At the PET-OMat-S (machine-learned potential) level, Fe2Co2BC in Pm (-3% uniaxial strain along [100]) shows an energy relative to the unstrained structure of 4.084 meV per atom and a uniaxial stress (+ tensile, − compressive) of -4.546 GPa.

At the HSE06@PBE level, ordered ZnSe$_{0.5}$Te$_{0.5}$ in P3m1 (under biaxial strain of +0.75% in the (11$\bar{2}$0) plane) shows a computed bandgap energy of 1.13 eV. Experiment gives unstrained ZnSe0.5Te0.5 (alloy, F-43m) a band gap of 2.12 eV.

According to MACE-MPA-0 (machine-learned potential), ordered HfGe$_{0.5}$Si$_{0.5}$O$_4$ in I$\bar{4}$ (under biaxial strain of -2% in the (100) plane) has a mean atomic volume of 10.0 A^3/atom.

According to MACE-MPA-0 (machine-learned potential), Mg5ZnO6 in C2/m has a heat of formation of -2.60 eV per atom.

According to r²SCAN, ordered Mg$_{0.5}$Cd$_{0.25}$Zn$_{0.25}$O in P4/mmm (remark: doubtful) has a hole effective mass (harmonic mean over directions) of 0.652 m₀.

At the GGA-PBE level, BeZn$_3$Te$_4$ in Cm (uniaxial [001] strain of +3%) shows a mean atomic volume of 28.1 A^3/atom.

At the GGA-PBEsol level, LiNaO2 in P4/mmm (remark: without LO-TO splitting) shows a maximum zone-center phonon frequency (no LO-TO splitting) of 433 cm⁻¹.

According to r2SCAN0, ordered Zr$_{0.75}$Ti$_{0.25}$Se$_2$ in Pmm2 has a computed minimum vertical band gap of 2.283 eV.

At the GGA-PBE level, ordered Zr$_{0.5}$Ti$_{0.5}$O$_2$ in P$\bar{4}$m2 (remark: doubtful: it includes the strain energy of another functional's geometry) shows a heat of formation of -3.10 eV per atom. When ZrTiO4 (Pbcn) is measured, the formation enthalpy is -2024.1 kJ/mol, or -3.4964 eV/atom (298 K).

According to PET-OMat-S (machine-learned potential), K$_2$PtF$_4$ in Fmmm has a Hill shear modulus of 7.68 GPa, a Young's modulus (Voigt–Reuss–Hill average) of 21.61 GPa, an ω$_{max}$(Γ) of the simulation cell of 439.7 cm⁻¹, a ν$_{VRH}$ of 0.407, an isotropic aggregate V$_P$ of 3.336 km s⁻¹ and a transverse elastic wave velocity in the polycrystal of 1.320 km s⁻¹.

At the GGA-PBEsol level, CoRh in P3m1 (fixed CoFe cell) shows a net magnetization of 0.72 μ_B/atom.

At the HSE06@PBE level, Ba$_2$HgB$_2$O$_6$ in R$\bar{3}$m (pressure: 12 GPa) shows a computed minimum vertical band gap of 3.661 eV.

At the SevenNet-0 (machine-learned potential) level, Fe$_2$Co$_5$Ni$_3$ in P3m1 shows an elastic stiffness constant C$_{44}$ of 38.46 GPa, a ν$_{VRH}$ of 0.330, an isotropic aggregate V$_P$ of 5.336 km s⁻¹, a transverse elastic wave velocity in the polycrystal of 2.688 km s⁻¹ and a Debye temperature (elastic) of 409.7 K.

At the GGA-PBE level, SnGe2Se3 in P-3m1 shows a mean atomic volume of 24.2 A^3/atom.

At the GGA-PBEsol level, TaNbO$_5$ in Pm shows a minimum first-shell coordination distance d$_{min}$ of Nb of 1.868 angstrom and a longest Nb–neighbour distance in the first coordination sphere of 2.240 angstrom.

According to HSE06@PBE, In3AlN4 in C2/m (+1% uniaxial strain along [001]) has a computed bandgap energy of 1.55 eV.

According to GFN1-xTB (tight binding), Pt in Fm-3m has an elastic stiffness constant C$_{11}$ of 196.6 GPa, an elastic stiffness constant C$_{12}$ of 193.0 GPa and an elastic stiffness constant C$_{44}$ of -29.87 GPa. When it is measured, the C11 is 346.7 GPa (single crystal, 300 K), the C12 is 251 GPa (fcc) and the C44 is 76.5 GPa (single crystal, 300 K).

According to DFT-LDA, Hf$_2$ZrS$_3$Se$_3$ in P3m1 (remark: doubtful: the gap is so narrow that the bands may be crossed or inverted) has a computed minimum vertical band gap of 0.868 eV.

According to r²SCAN, MoV$_3$O$_8$ in Cm (pressure: 9 GPa) has a unit-cell edge length a of 12.19 angstrom, a b-axis lattice constant of 3.663 angstrom, a c lattice constant of 6.282 angstrom, a crystallographic density D$_x$ of 4.769 g/cm3, a mean nearest-neighbour (NN) spacing of 1.793 angstrom and a minimum first-shell coordination distance d$_{min}$ of Mo of 1.902 angstrom.

According to PW91, RuCoAl2 in I4/mmm has a density of electronic states g(E) within roughly 0.2 eV on either side of the Fermi level of 0.536 states/eV per atom.

At the GGA-PBE level, a sheet of ordered ZrSe$_{1.5}$S$_{0.5}$ (under an in-plane biaxial strain of +1.5%) shows an IP of 5.79 eV.

At the GGA-PBEsol level, Pb$_3$Ge$_7$ in R3m shows a density of electronic states g(E) within roughly 0.2 eV on either side of the Fermi level of 0.154 states/eV per atom.

At the r²SCAN level, Rb$_2$Mn$_3$SnO$_9$ in P6$_3$/m shows a net magnetization of 0.60 μ_B/atom.

According to DFT-LDA, CsKSnF$_6$ in P3m1 has a computed minimum vertical band gap of 5.525 eV.

According to DFT-LDA, rhombohedral Sb in R$\bar{3}$m (under biaxial strain of +0.75% in the (0001) plane) has a mean atomic volume of 29.1 A^3/atom. As measured, unstrained Sb (R-3m) has a volume of 30.21 Å³/atom (299 K, diffraction).

According to GGA-PBE, ordered Sc$_{0.75}$In$_{0.25}$N in C2/m (under biaxial strain of +1.5% in the (001) plane) has a unit-cell edge length a of 10.84 angstrom, a b-axis lattice constant of 3.288 angstrom, a c lattice constant of 5.549 angstrom, a crystallographic density D$_x$ of 5.220 g/cm3, a mean nearest-neighbour (NN) spacing of 2.242 angstrom and a minimum first-shell coordination distance d$_{min}$ of N of 2.211 angstrom.

At the GGA-PBEsol level, NbMoN$_2$ in P$\bar{6}$m2 (pressure: 20 GPa) shows a unit-cell edge length a of 2.838 angstrom, a c lattice constant of 11.09 angstrom, a crystallographic density D$_x$ of 9.310 g/cm3, a mean nearest-neighbour (NN) spacing of 2.139 angstrom, a minimum first-shell coordination distance d$_{min}$ of N of 2.121 angstrom and a longest N–neighbour distance in the first coordination sphere of 2.171 angstrom.

At the PET-MAD-S 1.6+D3(BJ) (machine-learned potential) level, WSSe in Cm (under biaxial strain of +1.6% in the (100) plane) shows a mean atomic volume of 19.9 A^3/atom.

At the SCAN level, LaLuNi2O6 in Imm2 (no spin) (remark: doubtful: it includes the strain energy of another functional's geometry) shows an energy with respect to the ferromagnetically initialized state of 352.9 meV per Ni atom.

At the r²SCAN level, ordered Mg$_{0.375}$Zn$_{0.625}$Te in Pm shows an avg. NN distance at the Te site (4 neighbors) of 2.707 angstrom.

According to r²SCAN, PbSi$_3$C$_2$Ge$_2$ in Cmm2 (-3% axial strain along [001] at fixed cross-section) has a computed bandgap energy of 0.00 eV.

According to HSE, Cu2CoSiS4 in I-42m (at 5 GPa) has a net magnetization of 0.00 μ_B/atom.